DFT results

Within r2SCAN meta-GGA, LiCoP2O7 (P1, no. 1) is found to have a highest spin moment of any atom of 3.130 μB.
Within r2SCAN meta-GGA, Sr3Ru2CrO9 (Cmcm, no. 63) is found to have a highest spin moment of any atom of 2.580 μB.
Within PBE+D3(BJ), VNb3S4Se4 (P-3m1, no. 164) ((0001)-plane biaxial strain: +2%, cell clamped out of plane) (remark: doubtful) is found to have a highest spin moment of any atom of 0.818 μB.
NaV6O15 (Cm, no. 8) was studied in PBE+U, where its highest spin moment of any atom equals 0.580 μB.
Within DFT (PBEsol), Ba2LaRuO6 (R-3) is found to have a highest spin moment of any atom of 1.498 μB and a relative energy E_rel (reference: P-1 structure) of 0.08 meV/atom. In experiments on Ba2LaRuO6 (P-1), the ordered moment is 1.96 μB (powder, for Ru, neutron diffraction).
FePS3 (C2/m) was studied in HSE06 hybrid DFT, where its highest spin moment of any atom equals 3.561 μB. Experiment gives it an ordered moment of 4.52 μB (monoclinic layered, single crystal, for Fe, 2 K, single-crystal neutron diffraction).
Within PBE+U, Cu2NiAs2O7 (C2/c, no. 15) is found to have a highest spin moment of any atom of 1.800 μB.
Within DFT-LDA, ilmenite-type manganese metastannate is found to have a highest spin moment of any atom of 4.722 μB.